Computed values

InAlO3 (space group Cm) by r2SCAN => theoretical maximum bandgap in the neighbourhood of the Fermi energy 2.674 eV, theoretical energy gap between occupied and unoccupied states 2.674 eV
rutile (TiO₂), Ta-for-Ti substitution (TaTi), 1 in 8 by HSE06 (remark: doubtful: the moment doesn't fit the electron count, so bands are partly filled on this k-mesh) => theoretical maximum bandgap in the neighbourhood of the Fermi energy 3.304 eV, theoretical energy gap between occupied and unoccupied states 0.000 eV, net magnetic moment of the simulation cell (spin only) 0.750 μ_B, maximum site-projected spin moment 0.128 μ_B [experiment: undoped TiO2 (rutile, P42/mnm): band gap 3.1 eV (bulk)]
RbNaF2 (space group R-3m), neutral F vacancy, 28-atom cell by LAK => theoretical maximum bandgap in the neighbourhood of the Fermi energy 5.167 eV, theoretical energy gap between occupied and unoccupied states 0.412 eV
hexagonal MoTe₂, neutral Te self-interstitial (Teᵢ), 24-atom cell by PBE0 (remark: doubtful: the cells may differ in a second way, such as a distortion that only some of them made, so their differences needn't come from the stated change) => theoretical maximum bandgap in the neighbourhood of the Fermi energy 0.834 eV, theoretical energy gap between occupied and unoccupied states 0.834 eV [experiment: undoped MoTe2 (2H, P63/mmc): band gap 1.0 eV]
Cs5AgSe3 (space group P31m) by HSEsol => theoretical maximum bandgap in the neighbourhood of the Fermi energy 1.683 eV, theoretical energy gap between occupied and unoccupied states 1.683 eV
tetragonal ordered CsCl₀.₅Br₀.₅ (space group P4/mmm, #123), neutral Cl-on-Br antisite (ClBr), 32-atom cell by PBEsol => theoretical maximum bandgap in the neighbourhood of the Fermi energy 4.676 eV, theoretical energy gap between occupied and unoccupied states 4.676 eV
monoclinic Ge1 N4 Si2 (space group Pm, #6), Ce-for-Si substitution (CeSi) (site 1 of 4), 1 in 12 by PBE0 => theoretical maximum bandgap in the neighbourhood of the Fermi energy 3.963 eV, theoretical energy gap between occupied and unoccupied states 3.963 eV
rhombohedral Fe3 In1 O6 (space group R3, #146) by HSEsol => theoretical maximum bandgap in the neighbourhood of the Fermi energy 3.199 eV, theoretical energy gap between occupied and unoccupied states 3.199 eV, maximum site-projected spin moment 4.166 μ_B
orthorhombic Ge1 Hf1 O8 Ti2 (space group Pmmm, #47), neutral O vacancy defect (VO) (next to 2 Ge and 1 Ti), 36-atom cell by PBEsol => theoretical maximum bandgap in the neighbourhood of the Fermi energy 0.596 eV, theoretical energy gap between occupied and unoccupied states 0.000 eV
rhombohedral H1 Li1 (space group R3̄m, #166), under -2.4% of biaxial strain in the (111) plane by HSE06 => theoretical maximum bandgap in the neighbourhood of the Fermi energy 3.970 eV, theoretical energy gap between occupied and unoccupied states 3.970 eV
trigonal Al1 Ga5 N6 (space group P31m, #157), C-for-N substitution (CN) (site 3 of 3), 5.56% C by PBEsol (remark: doubtful: the moment doesn't fit the electron count, so bands are partly filled on this k-mesh) => theoretical maximum bandgap in the neighbourhood of the Fermi energy 1.954 eV, theoretical energy gap between occupied and unoccupied states 0.000 eV
monoclinic Ca2 Ge1 O4 (space group P2₁/c, #14), N-for-O substitution (NO) (site 2 of 4), 1 in 16 by PBEsol => theoretical maximum bandgap in the neighbourhood of the Fermi energy 2.775 eV, theoretical energy gap between occupied and unoccupied states 0.446 eV
MgZnSn4O10 (space group Amm2), N substituting for O (next to 3 Sn and 1 Zn), 5% N by revTPSS => theoretical maximum bandgap in the neighbourhood of the Fermi energy 1.065 eV, theoretical energy gap between occupied and unoccupied states 1.065 eV
xenotime YPO₄, F-for-O substitution (FO), 1 in 24 by HSE06@PBE => theoretical maximum bandgap in the neighbourhood of the Fermi energy 2.797 eV, theoretical energy gap between occupied and unoccupied states 2.797 eV, net magnetic moment of the simulation cell (spin only) 1 μ_B, maximum site-projected spin moment 0.295 μ_B [experiment: undoped YPO4 (I41/amd): band gap 8.1 eV]
monoclinic Mg5 O7 Zn2 (space group C2/m, #12), neutral O vacancy defect (VO) (next to 4 Mg and 2 Zn), 42-atom cell by HSE06@PBE => theoretical maximum bandgap in the neighbourhood of the Fermi energy 3.528 eV, theoretical energy gap between occupied and unoccupied states 3.528 eV
β-MgCl₂ (space group P3̄m1, #164), neutral Cl vacancy defect (VCl), under +1% of biaxial strain in the (0001) plane, 27-atom cell by HSE06@PBE => theoretical maximum bandgap in the neighbourhood of the Fermi energy 3.842 eV, theoretical energy gap between occupied and unoccupied states 1.450 eV, net magnetic moment of the simulation cell (spin only) 1 μ_B, maximum site-projected spin moment 0.033 μ_B [experiment: undoped MgCl2 (R-3m): band gap 9.2 eV]
WMoSSe3 (space group P3m1), neutral Se-on-W antisite, 24-atom cell by LDA => theoretical maximum bandgap in the neighbourhood of the Fermi energy 0.268 eV, theoretical energy gap between occupied and unoccupied states 0.000 eV
Cu3VSe4 (space group P-43m), Te substituting for Se, 1 in 16 by PBEsol => theoretical maximum bandgap in the neighbourhood of the Fermi energy 0.757 eV, theoretical energy gap between occupied and unoccupied states 0.757 eV
MgCd2S3 (space group Pmn21), Sb substituting for S (next to 4 Cd), 8.33% Sb by PBEsol => theoretical maximum bandgap in the neighbourhood of the Fermi energy 0.583 eV, theoretical energy gap between occupied and unoccupied states 0.000 eV
rhombohedral F3 In1 (space group R3̄c, #167), Ga-for-In substitution (GaIn), 1 in 8 by r2SCAN => theoretical maximum bandgap in the neighbourhood of the Fermi energy 4.985 eV, theoretical energy gap between occupied and unoccupied states 4.985 eV [experiment: undoped F3 In1 (R-3c): band gap 8.2 eV]
orthorhombic ordered Hf₀.₂₅Zr₀.₇₅O₂ (space group Pmm2, #25) by LAK => theoretical maximum bandgap in the neighbourhood of the Fermi energy 4.846 eV, theoretical energy gap between occupied and unoccupied states 4.846 eV
LiFeF3 (space group P213), neutral Li vacancy, 40-atom cell by PBEsol (remark: doubtful) => theoretical maximum bandgap in the neighbourhood of the Fermi energy 1.102 eV
rhombohedral alite (Ca₃SiO₅), N-for-O substitution (NO) (site 1 of 9), 1 in 15 by HSE06 => theoretical maximum bandgap in the neighbourhood of the Fermi energy 3.455 eV, theoretical energy gap between occupied and unoccupied states 1.187 eV, net magnetic moment of the simulation cell (spin only) 1 μ_B, maximum site-projected spin moment 0.553 μ_B
Hf2SnSiO8 (space group Cmm2), neutral O vacancy (site 2 of 4), 24-atom cell by PBE => theoretical maximum bandgap in the neighbourhood of the Fermi energy 2.594 eV, theoretical energy gap between occupied and unoccupied states 2.594 eV
rhombohedral Al8 As1 P4 Sb3 (space group R3m, #160), neutral Al-on-P antisite (AlP) (site 2 of 2), 32-atom cell by HSE06 => theoretical maximum bandgap in the neighbourhood of the Fermi energy 0.718 eV, theoretical energy gap between occupied and unoccupied states 0.000 eV, maximum site-projected spin moment 0.000 μ_B
monoclinic ordered Ga₀.₅Al₁.₅O₃ (space group Cm, #8) by PBEsol => theoretical maximum bandgap in the neighbourhood of the Fermi energy 3.392 eV, theoretical energy gap between occupied and unoccupied states 3.392 eV [experiment: Ga0.5Al1.5O3 (alloy, R-3c): band gap 7.88 eV (film, XPS energy-loss onset)]
trigonal ordered MoSe₀.₂₅Te₁.₇₅ (space group P3m1, #156) by rev-vdW-DF2 => theoretical maximum bandgap in the neighbourhood of the Fermi energy 0.457 eV, theoretical energy gap between occupied and unoccupied states 0.457 eV
Cu2O (space group Pn-3m), neutral Cu vacancy, 24-atom cell by r2SCAN => theoretical maximum bandgap in the neighbourhood of the Fermi energy 0.781 eV, theoretical energy gap between occupied and unoccupied states 0.000 eV [experiment: undoped Cu2O (Pn-3m): band gap 2.0 eV (0 K)]
Sc3In2N5 (space group R-3m), S substituting for N (next to 3 In and 3 Sc), 6.67% S by PBE => theoretical maximum bandgap in the neighbourhood of the Fermi energy 0.685 eV, theoretical energy gap between occupied and unoccupied states 0.000 eV
Mo1 Se2, 2D form by HSE06 => theoretical maximum bandgap in the neighbourhood of the Fermi energy 1.872 eV, theoretical energy gap between occupied and unoccupied states 1.872 eV
PbFBr (space group P4/nmm), I substituting for Br, 1 in 8 by WC => theoretical maximum bandgap in the neighbourhood of the Fermi energy 2.268 eV, theoretical energy gap between occupied and unoccupied states 2.268 eV
monoclinic ordered Ge₁.₅Si₁.₅N₄ (space group Pm, #6) by HSE06@PBE => theoretical maximum bandgap in the neighbourhood of the Fermi energy 5.048 eV, theoretical energy gap between occupied and unoccupied states 5.048 eV